Ga2AlN3 (Imm2)
functional: HSE06
calculated band gap: 3.79 eV
measured: Ga2AlN3 (alloy, P63mc): band gap 4.09 eV (film, photoluminescence peak)